Simulation summary

Compound	Symmetry	System	Functional	Remark	Result	observed
SiC	-	P substituting for Si in a sheet, 2.78% P	WC	-	E_vac − E_CBM 2.8 eV	-
Co2Ni3	I4/mmm	-	SevenNet-l3i5 (machine-learned potential)	-	softest optical mode frequency at q = 0 (negative if unstable) 131.5 cm⁻¹	-
Cu2ZnSnS4	I-42m	P substituting for Sn, 1 in 4	PBEsol	-	energy of substitution 1.6 eV	-
AlIrZrMg	No. 216	-	HSE06	-	calculated largest energy gap near the Fermi level 1.437 eV; calculated E_gap (HOMO-LUMO) 1.437 eV	-
CuCa₂N₂	No. 139	Va(Ca) (q = 0) center, calculated in a cell of 25 atoms	PBEsol	-	density of states within about 0.4 eV of the Fermi energy 0.658 states/eV per atom	-
ZnPdMgSr	No. 160	Pd(Mg) (q = 0) center, calculated in a cell of 32 atoms	PBEsol	-	density of states within about 0.4 eV of the Fermi energy 0.459 states/eV per atom	-
InAgMg₂Ba	No. 107	Va(Mg) (q = 0) center, calculated in a cell of 45 atoms	r2SCAN	-	mean outward NN displacement Δr around the defect 0.006 Å; greatest distance moved by any host atom 0.390 Å	-
SnSeTe	No. 12	(110) facet, 11.4-Å-thick slab	PBEsol	-	specific surface energy 0.3 J/m2	-
YFeGe2	R-3m	neutral Y vacancy, 32-atom cell	r2SCAN	not the ground state	density of states within about 0.4 eV of the Fermi energy 0.505 states/eV per atom; spin polarization near the Fermi level -45.95 %; maximum atom-resolved spin moment 2.741 μ_B	-
CoCaSi	No. 129	Rh(Co) center, 1 out of 8	HSE06	-	energy of substitution -1.6 eV	-
L12 Fe₃Ge	-	Ni(Ge) center, 1 out of 8	r2SCAN	-	cell parameter a 3.643 Å; average bond length at the dopant site (12 nearest neighbors) 2.562 Å; relative change in mean atomic volume -1.871 %	-
KGdTe4	P4/nbm	(100) surface, 13.5 Å film	r2SCAN	-	ionisation energy 4.9 eV	-
Ge₂TeS₃	No. 5	-	PBEsol	-	conduction-band effective mass 0.53 m0	-
HfNbInC	P-3m1	-	SevenNet-0 (machine-learned potential)	-	softest optical mode frequency at q = 0 (negative if unstable) 35.34 cm⁻¹	-
ReMn₃Ca₂O₁₆	No. 8	-	r²SCAN+D3(BJ)	-	calculated band gap E_g 2.0 eV	-
Ru₂YGe₂	No. 139	-	r2SCAN	-	cell parameter a 4.242 Å; c 9.803 Å; density 8.213 g/cc; mean NN distance 2.584 Å; closest atom–atom distance 2.419 Å	a = 4.225, c = 9.837 Å (CeAl2Ga2 type)
Sb₇PS₁₂	No. 6	-	HSEsol	doubtful: it includes the strain energy of another functional's geometry	mixing energy relative to Sb₂S₃ and P₂S₃ in the Pnma structure 14.95 meV per atom	-
Ti2PdPt	C2/m	-	EAM (force field)	-	bulk modulus 152 GPa	-
TiSi₂NbC₄	No. 156	Va(Nb) (q = 0) center, vs. pure elements, 32 atoms/cell	SOGGA	doubtful: it includes the strain energy of another functional's geometry	E_form 4.4 eV	-
Pd₉Te₁₆N₂	No. 1	intermediate defect pair	HSE06	doubtful: it includes the strain energy of another functional's geometry	binding energy E_b of the defect pair (negative for attraction) -0.896 eV	-
Ga₂Te₅	No. 87	(101) facet, 20.6-Å-thick slab	r2SCAN	-	E_vac − E_CBM 4.3 eV	-
Cu₂GeSeTe₂	No. 44	-	PBEsol	-	cell volume per atom 25 Å3/atom	-
PdNiSn	P21/m	(100) surface, 7.7 Å film	HSE06	-	calculated band gap E_g 0.0 eV	-
Au₃AgHf	No. 38	-	PET-MAD-S 1.6 (machine-learned potential)	-	bulk modulus 124 GPa	-
Mg15AgSi8	Cm	-	OFR2	-	density of states within about 0.4 eV of the Fermi energy 0.242 states/eV per atom	-
anti-ThCr2Si2-type BiLa₂O₂	-	Va(Bi) (q = 0) center, vs. pure elements, 25 atoms/cell	SCAN+rVV10	doubtful: it includes the strain energy of another functional's geometry	E_form 1.6 eV	-
CoPt2Al4	P2/m	-	GAM	doubtful: it includes the strain energy of another functional's geometry	mixing energy relative to Pt₃Al₄ and Co₃Al₄ in the R3̄m structure -22.55 meV per atom	-
PdCo₂Ti₂	No. 127	(101) facet, 9.3-Å-thick slab	HSE12s	-	density of states within about 0.2 eV of the Fermi energy 0.569 states/eV per atom	-
MoWS₂Se₂	No. 10	2D sheet, 3-layer slab	HSE06+D3	-	calculated minimum direct band gap 2.009 eV	MoWS2Se2 (alloy, P63/mmc): optical gap = 1.74 eV (nanostructure, UV-Vis absorbance)
Rh₅FeMg₄	No. 123	(101) facet, 6.0-Å-thick slab	HSE06	doubtful: it includes the strain energy of another functional's geometry	specific surface energy 2.0 J/m2	-
RuNb₂	No. 164	(101̄0) facet, 15.6-Å-thick slab	AM05	-	work function φ 3.5 eV	-
HfGe3O8	P2/m	Si substituting for Ge (site 2 of 2), 1 in 12	PET-OMat-S (machine-learned potential)	-	energy of substitution -2.5 eV	-